HSE06 predicts that cubic strontium zirconium oxide (space group Pm-3m) has a calculated minimum direct band gap of 5.27 eV. HSE06 predicts that Ga2GeO5 (space group Cmcm) has a calculated minimum direct band gap of 4.69 eV and a calculated E_gap with SO coupling of 4.49 eV. HSE06 predicts that luzonite-type In3GaAs4 (space group P-43m) has a calculated minimum direct band gap of 0.58 eV. In experiments on In0.75Ga0.25As (alloy, F-43m), the band gap is 0.57 eV (12 K, band-to-band photoluminescence peak). HSE06 predicts that Li2SnI6 (space group P-31c) has a calculated minimum direct band gap of 1.41 eV. HSE06 predicts that ZnC4N2H14Br4 (space group P2_1/c) has a calculated minimum direct band gap of 4.24 eV and a calculated E_gap with SO coupling of 4.10 eV. HSE06 gives Co6C13O12S2 (space group Cc) a calculated minimum direct band gap of 2.59 eV. HSE06+D3 gives TbTeI (space group Pmmn) (remark: 4f levels left out) a calculated minimum direct band gap of 1.87 eV and a calculated E_gap with SO coupling of 1.58 eV. HSE06 predicts that VTa9O25 (space group I-4) has a calculated minimum direct band gap of 4.18 eV. r2SCAN gives NdLiO2 (space group P2_1/c) (remark: 4f levels left out) a calculated minimum direct band gap of 4.36 eV. HSE06 predicts that Cd2TeSe (space group R3m) has a calculated minimum direct band gap of 1.06 eV and a calculated E_gap with SO coupling of 0.77 eV. HSE06 predicts that CuAl3P2Se2 (space group P-4m2) has a calculated minimum direct band gap of 1.89 eV. HSE06 predicts that iridium(IV) sulfide (IrS2) (space group Pnma) has a calculated minimum direct band gap of 1.18 eV. Experiment gives it a band gap of 0.9 eV (powder, 300 K, optical absorption). HSE06 gives Bi2MnSe4 (space group C2/m) a calculated minimum direct band gap of 1.74 eV. HSE06 predicts that VIn3O6 (space group R-3) has a calculated minimum direct band gap of 1.76 eV, a ρ of 6.62 g/cm3 and a formation energy ΔE_cp relative to the most competing phases of 27 meV/atom. HSE06 gives bismuthinite (bismuth trisulfide) a calculated minimum direct band gap of 2.00 eV and a calculated E_gap with SO coupling of 1.46 eV. Experiment gives it a band gap of 1.25 eV (orthorhombic). Experiment gives Bi2S3 (Pnma) a smallest direct gap of 1.7 eV (electrodeposited film). r2SCAN predicts that MgCu2SiS4 (space group Pmn2_1) has a calculated minimum direct band gap of 2.22 eV. Experimentally, it has a band gap of 3.2 eV (powder, UV/Vis/NIR diffuse reflectance).